Simulation summary

CoPd2 (Immm), biaxially strained by +1.5% in the (001) plane by r2SCAN => cell volume per atom 14 Å³/atom
HgCd3S3Te (P3m1), on the lattice of HgZn3S3Te by HSE06 => calculated smallest valence-to-conduction band gap at the same k-point 0.346 eV
PdCu8 (I4/mmm) by HSE06 (remark: doubtful: the k-mesh, or the interpolation on it, may be too coarse) => density of states within about 0.2 eV of the Fermi energy 0.209 states/eV per atom
NbRu5Al4 (P4/mmm) by r2SCAN => density of states within about 0.2 eV of the Fermi energy 0.571 states/eV per atom
C12H10Cl2HgN2O4 (P-1) by SevenNet-l3i5+D3(BJ) (machine-learned potential) => cell volume per atom 10 Å³/atom; vs observed: volume = 11.63 Å³/atom (298 K, diffraction)
SrCu7O12 (Im-3) by r2SCAN => cell volume per atom 10 Å³/atom
Mn4PdNi (Amm2) by r2SCAN => density of states within about 0.2 eV of the Fermi energy 1.134 states/eV per atom
Al3Mo2Cu (P4/mmm), biaxially strained by -2% in the (001) plane by r²SCAN+D3(BJ)-ATM => density of states within about 0.2 eV of the Fermi energy 0.519 states/eV per atom, mean in-plane stress σ_∥ (positive = tensile) -5.193 GPa
V3B4 (Immm) by PBEsol => cell volume per atom 8 Å³/atom; vs observed: volume = 8.62 Å³/atom (295 K, diffraction)
InAlPSb (Pmc21) by PBEsol => cell volume per atom 27 Å³/atom
BaCdO2 (P4/mmm) by r2SCAN => calculated density 6.701 g/cc, mean nearest-neighbor separation 2.572 angstrom, cell length a 3.684 angstrom, lattice constant c 5.144 angstrom, mean distance between the cadmium site and the 6 closest atoms 2.594 angstrom
NbMo3SSe7 (P3m1), biaxially strained by -1.6% in the (0001) plane by rVV10 => cell volume per atom 21 Å³/atom